With DFT (r2SCAN), we obtain for BaLa2ZnO5 in I4/mcm a calculated least direct gap of 3.89 eV.
When LiLuF4 (scheelite, I41/a) is measured, the band gap is 11.0 eV. With hybrid DFT (HSE06), we obtain for lutetium lithium fluoride in I41/amd a calculated least direct gap of 9.77 eV.
In the lab, Bi2ZnO6 (P42/mnm) shows an optical gap of 1.7 eV (diffuse reflectance) and a band gap of 1.8 eV (approximate, n-type conducting). Calculations on Bi2ZnO6 in P42/mnm with hybrid DFT (HSE06) yield a calculated least direct gap of 0.60 eV and a calculated band gap with spin-orbit coupling of 0.55 eV.
Measurements on La2Sn2O7 (Fd-3m) find an optical gap of 3.93 eV (cubic, hydrothermal powder, 13 nm crystallites, from absorption edge, UV-vis diffuse reflectance) and a band gap of 4.5 eV (pyrochlore). Calculations on pyrochlore lanthanum stannate with hybrid DFT (HSE06) yield a calculated least direct gap of 4.40 eV and a calculated band gap with spin-orbit coupling of 4.38 eV.
With DFT (r2SCAN), we obtain for Bi2WO6 in Pbcn a calculated least direct gap of 2.67 eV.
Measurements on HfO2 (monoclinic, P21/c) find a smallest direct gap of 5.61 eV (powder, 300 K, diffuse reflectance). Measurements on HfO2 (phase not stated) find a band gap of 5.8 eV (approximate). With hybrid DFT (HSE06), we obtain for orthorhombic-I HfO2 in Pbca a calculated least direct gap of 6.13 eV and a calculated band gap with spin-orbit coupling of 5.96 eV.
Experiment gives MoS2 (R3m) a density of 5.0098 g/cm³ (3R, single crystal). With HSE06+D3, we obtain for 3R-moly disulfide a calculated least direct gap of 2.35 eV, a calculated band gap with spin-orbit coupling of 1.21 eV, a density of 5.34 g/cm³ and an energy above competing phases of -259 meV/atom.
With PBE0, we obtain for BaSiO2(CN2) in Cm a calculated least direct gap of 6.21 eV, a calculated band gap with spin-orbit coupling of 6.15 eV, a density of 3.09 g/cm³ and an energy above competing phases of 64 meV/atom.
Calculations on Sr2LaAlGe2O9 in P3m1 with hybrid DFT (HSE06) yield a calculated least direct gap of 4.10 eV.
Calculations on In2PN in I-42d with HSEsol yield a calculated least direct gap of 0.68 eV, a density of 5.87 g/cm³ and an energy above competing phases of 240 meV/atom.
With hybrid DFT (HSE06), we obtain for CsGaSe2 in C2/c a calculated least direct gap of 3.49 eV, a density of 4.15 g/cm³ and an energy above competing phases of -43 meV/atom.
Calculations on InAl3N4 in P63mc with hybrid DFT (HSE06) yield a calculated least direct gap of 3.99 eV, a calculated band gap with spin-orbit coupling of 3.98 eV, a density of 4.55 g/cm³ and an energy above competing phases of 58 meV/atom.
Calculations on ThHf2O6 in C2/m with PBE0 yield a calculated least direct gap of 7.45 eV, a calculated band gap with spin-orbit coupling of 7.23 eV, a density of 8.70 g/cm³ and an energy above competing phases of 51 meV/atom.
With r2SCANh, we obtain for Li3Ta3OS2F12 in Cc a calculated least direct gap of 4.36 eV, a calculated band gap with spin-orbit coupling of 4.19 eV, a density of 4.09 g/cm³ and an energy above competing phases of 54 meV/atom.
With hybrid DFT (HSE06), we obtain for AlSb3 in P3m1 a calculated least direct gap of 0.69 eV.
With hybrid DFT (HSE06), we obtain for CsRb4SnP3 in P21/c a calculated least direct gap of 1.63 eV.